Simulation summary

Within r²SCAN, Al2As6GaIn3 (P3m1) is found to have an a of 4.164 angstrom, a c of 20.47 angstrom, a volumetric mass density of 4.959 g/cm³ and an average distance from each atom to its closest neighbor of 2.519 angstrom.
Within HSE, ordered In0.75Al0.25P (Pmm2) is found to have an a of 4.093 angstrom, a cell parameter along the b axis of 8.193 angstrom, a c of 5.786 angstrom, a volumetric mass density of 4.239 g/cm³, an average distance from each atom to its closest neighbor of 2.461 angstrom and a P–neighbour distance averaged over the 4 closest atoms of 2.509 angstrom.
Within r²SCAN, Cs4Pt2S2SeTe (Cm) (at p = 4 GPa) is found to have an a of 8.339 angstrom, a cell parameter along the b axis of 10.43 angstrom, a c of 7.515 angstrom, a volumetric mass density of 6.793 g/cm³, an average distance from each atom to its closest neighbor of 2.822 angstrom and a shortest Se–neighbor distance in the first coordination shell of 2.470 angstrom.
Ti2Pt2NiCuAl2 (P-4m2) (at 10 GPa) was studied in GGA-PBEsol, where its a equals 4.223 angstrom, its c equals 5.956 angstrom, its volumetric mass density equals 10.35 g/cm³, its average distance from each atom to its closest neighbor equals 2.576 angstrom, its shortest Ti–neighbor distance in the first coordination shell equals 2.568 angstrom and its longest Ti bond length in the first coordination shell equals 2.600 angstrom.
Within HSE, InGa2AlAs4 (Pmm2) (+0.8% biaxial strain in the (100) plane) is found to have an a of 4.067 angstrom, a cell parameter along the b axis of 4.122 angstrom, a c of 11.70 angstrom, a volumetric mass density of 4.917 g/cm³, an average distance from each atom to its closest neighbor of 2.496 angstrom and a shortest In–neighbor distance in the first coordination shell of 2.618 angstrom.
Within GGA-PBEsol, GaZn3 (P-1) is found to have an a of 3.068 angstrom, a cell parameter along the b axis of 4.657 angstrom, a c of 4.495 angstrom, a volumetric mass density of 7.306 g/cm³, an average distance from each atom to its closest neighbor of 2.568 angstrom and a Ga–neighbour distance averaged over the 12 closest atoms of 2.794 angstrom.
HfTiVN3 (P3m1) was studied in r²SCAN, where its a equals 3.066 angstrom, its c equals 7.338 angstrom, its volumetric mass density equals 8.877 g/cm³, its average distance from each atom to its closest neighbor equals 2.133 angstrom, its shortest Hf–neighbor distance in the first coordination shell equals 2.187 angstrom and its longest Hf bond length in the first coordination shell equals 2.214 angstrom.
Within r²SCAN, AgAlO2 (P63/mmc) (+2.25% uniaxial strain along [1-100]) is found to have an a of 2.924 angstrom, a c of 12.23 angstrom, a volumetric mass density of 6.207 g/cm³, an average distance from each atom to its closest neighbor of 1.963 angstrom, a shortest Al–neighbor distance in the first coordination shell of 1.914 angstrom and a longest Al bond length in the first coordination shell of 1.949 angstrom. In experiments on unstrained AgAlO2 (P63/mmc), a = 2.896, c = 12.219 Å (structure determination).
Within HSE, Rb2LiAlCl6 (Fm-3m) is found to have an a of 9.927 angstrom, a volumetric mass density of 2.835 g/cm³ and an average distance from each atom to its closest neighbor of 2.601 angstrom.
Se3Ta2 (P2_1/m) (biaxially strained by +1.2% in the (100) plane) was studied in r²SCAN, where its a equals 6.590 angstrom, its cell parameter along the b axis equals 3.466 angstrom, its c equals 9.381 angstrom, its volumetric mass density equals 9.610 g/cm³, its average distance from each atom to its closest neighbor equals 2.577 angstrom and its shortest Ta–neighbor distance in the first coordination shell equals 2.514 angstrom. As measured, Se3Ta2 (P21/m) has a = 6.495, b = 3.408, c = 9.206 Å (cell quoted from ICSD 42982, on the paper's own axes). As measured, unstrained Se3Ta2 (Mo2S3 type, P21/m) has a density of 10.04 g/cm³ (X-ray density, X-ray diffraction).
Within r²SCAN, β-ZrSi (Cmcm) is found to have an a of 3.773 angstrom, a cell parameter along the b axis of 9.945 angstrom, a c of 3.756 angstrom, a volumetric mass density of 5.623 g/cm³ and an average distance from each atom to its closest neighbor of 2.591 angstrom. In the lab, it shows a = 3.752, b = 9.9, c = 3.749 Å (powder, Debye-Scherrer X-ray diffraction, on the paper's own axes). In the lab, ZrSi (B27 orthorhombic, Pnma) shows a density of 5.56 g/cm³.
La2YO3 (P-3m1) was studied in r²SCAN, where its a equals 3.514 angstrom, its c equals 8.958 angstrom, its volumetric mass density equals 7.187 g/cm³, its average distance from each atom to its closest neighbor equals 2.441 angstrom, its shortest O–neighbor distance in the first coordination shell equals 2.346 angstrom and its longest O bond length in the first coordination shell equals 2.699 angstrom.
PbS5Sn4 (R-3m) was studied in r²SCAN, where its a equals 4.132 angstrom, its c equals 50.63 angstrom, its volumetric mass density equals 5.605 g/cm³ and its average distance from each atom to its closest neighbor equals 2.914 angstrom. Measurements on PbS5Sn4 (montesite) find a density of 5.66 g/cm³ (natural, massive; species status uncertain).
Ag2Ti (P4/nmm) was studied in GGA-PBEsol, where its a equals 2.835 angstrom, its c equals 12.41 angstrom, its volumetric mass density equals 8.776 g/cm³ and its average distance from each atom to its closest neighbor equals 2.812 angstrom.
Within r²SCAN, AlCuRhSc (F-43m) is found to have an a of 6.195 angstrom, a volumetric mass density of 6.659 g/cm³ and an average distance from each atom to its closest neighbor of 2.683 angstrom.
OS2Sr3 (P-3m1) was studied in HSE, where its a equals 4.044 angstrom, its c equals 10.03 angstrom, its volumetric mass density equals 4.010 g/cm³, its average distance from each atom to its closest neighbor equals 2.837 angstrom and its Sr–neighbour distance averaged over the 6 closest atoms equals 2.876 angstrom.